DFT results

Formula	Space group	Functional	Result	experiment
icosahedral boron arsenide (B6As)	-	r²SCAN+rVV10, Reuss's bound at 300 K	Reuss bulk modulus at 300 K by r2SCAN 185.5 GPa	bulk modulus = 150 GPa (powder, 300 K, synchrotron X-ray diffraction in a diamond anvil cell)
Rh15Co8NiS32	R-3m	r²SCAN	theoretical band gap 0.00 eV	-